How well do first-principles methods describe brownmillerite Ca2Fe2O5?

### Néel temperature
| source | value | notes |
|---|---|---|
| r2SCAN | 699 K | calculated |
| lab | 720 K | brownmillerite, approximate |
| lab | 730 K | orthorhombic |
| lab | 725 K | brownmillerite, powder |

### Curie-Weiss temperature
| source | value | notes |
|---|---|---|
| r2SCAN | -1000 K | calculated |
| lab | -615 K | - |

### Volume
| source | value | notes |
|---|---|---|
| vdW-DF3-opt2 | 12.22 Å³/atom | calculated |
| rVV10 | 12.61 Å³/atom | calculated |
| r2SCAN | 12.33 Å³/atom | calculated |
| BLYP | 12.97 Å³/atom | calculated |
| optB86b-vdW | 12.26 Å³/atom | calculated |
| PBE | 12.58 Å³/atom | calculated |
| revPBE+D3 | 12.4 Å³/atom | calculated |
| PBEsol | 12.04 Å³/atom | calculated |
| r2SCAN+rVV10 | 12.22 Å³/atom | calculated |
| PBE0 | 12.39 Å³/atom | calculated |
| optB88-vdW | 12.37 Å³/atom | calculated |
| HSE06 | 12.4 Å³/atom | calculated |
| PET-OMATPES (a learned potential that was trained on r2SCAN), at its own relaxed structure and not DFT's | 12.37 Å³/atom | calculated |
| r2SCAN+D3 | 12.22 Å³/atom | calculated |
| lab | 12.40 Å³/atom | diffraction |
| lab | 12.46 Å³/atom | 300 K, diffraction |

### Formation energy
| source | value | notes |
|---|---|---|
| PBEsol | -2.131 eV/atom | calculated |
| HSE06+D3 | -2.442 eV/atom | calculated |
| r2SCANh | -2.5 eV/atom | calculated |
| LAK | -2.513 eV/atom | calculated |
| BEEF-vdW, with its ensemble's spread | -2.157 eV/atom | calculated |
| r2SCAN | -2.422 eV/atom | calculated |
| BEEF-vdW | -2.157 eV/atom | calculated |
| PBE0 | -2.384 eV/atom | calculated |
| PBE+D3 | -2.145 eV/atom | calculated |
| r2SCAN+D4 | -2.453 eV/atom | calculated |
| HSE06 | -2.368 eV/atom | calculated |
| revPBE | -1.954 eV/atom | calculated |
| PBE | -2.082 eV/atom | calculated |
| LDA | -2.337 eV/atom | calculated |
| lab | -2140 kJ/mol, or -2.46 eV/atom | formation enthalpy, 298 K, thermochemical tables |
| lab | -511.3 kcal/mol, or -2.4636 eV/atom | formation enthalpy, 298 K |
| lab | -2130.1 kJ/mol, or -2.453 eV/atom | formation enthalpy, 298 K |
| lab | -2124.2 kJ/mol, or -2.4462 eV/atom | formation enthalpy, 298 K |

### Density
| source | value | notes |
|---|---|---|
| r2SCAN | 4.07 g/cm³ | calculated |
| r2SCAN+U | 4.03 g/cm³ | calculated |
| lab | 3.98 g/cm³ | - |